FeSb2O4 [P42/m] / HSE06 / highest Fe on-site moment magnitude within atom-centered spheres: 3.44 μB [observed: FeSb2O4 (P42/mbc): ordered moment 3.8 μB (for Fe, roughly, at 4.2 K, by neutron diffraction, on a powder)]
Rb3BiCd2O6 [C2/m] / r²SCAN / electron effective mass at 7° from the a axis: 0.36 m_e / electron effective mass along the b axis: 0.38 m_e / electron effective mass at 7° from c*: 0.46 m_e
VH2P3O10 [P21/c] / HSE06 / highest V on-site moment magnitude within atom-centered spheres: 1.54 μB
InAu4Zr [Cmmm] / r²SCAN / ρλ product along the least favorable axis: 33.1 ×10⁻¹⁶ Ω m²
MoLa2C2 [Pnma] / r²SCAN / electric field gradient V_zz at Mo: 19.9 ×10²¹ V/m² / η_Q(Mo): 0.87 / magnitude of C_Q(Mo): 10.6 MHz / highest NQR transition frequency for Mo: 2.86 MHz
TaTiSi2P2 [P4mm] / r²SCAN / elastic stiffness C11: 315 GPa / elastic stiffness C12: 92.0 GPa / elastic stiffness C13: 71.0 GPa / elastic stiffness C33: 374 GPa / elastic stiffness C44: 46.5 GPa / elastic stiffness C66: 162 GPa
Ni2Sr3P3 [Cmcm] / r²SCAN / minimum Ni–P interatomic distance: 2.30 Å / minimum Sr–P interatomic distance: 2.95 Å
LaCo9Ga4 [I4/mcm] / r²SCAN / mean Bader atomic volume of lanthanum: 20.6 Å3 / mean Bader atomic volume of cobalt: 12.6 Å3 / mean Bader atomic volume of gallium: 13.8 Å3
MgCaCs2As2 [P-4m2] / r2SCAN+rVV10 / volume: 33.1 Å³ per atom
InYSr [Pnma] / r²SCAN / electric field gradient V_zz at Sr: 2.07 ×10²¹ V/m² / η_Q(Sr): 0.90 / magnitude of C_Q(Sr): 15.2 MHz / highest NQR transition frequency for Sr: 2.36 MHz / electric field gradient V_zz at Y: 2.64 ×10²¹ V/m² / η_Q(Y): 0.54
AuPd2Zr2 [Cmcm] / r²SCAN / volume-normalized absorption cross section of a small nanosphere in water (400–700 nm): 13 μm²/μm³ / volume-normalized absorption cross section of a small nanosphere in water (700–1350 nm): 7.4 μm²/μm³
Ga2MgLa3 [P-3m1] / r²SCAN / ε_2 at 3 eV excluding the intraband (Drude) term: 11 / ε_2 at 5 eV excluding the intraband (Drude) term: 6.0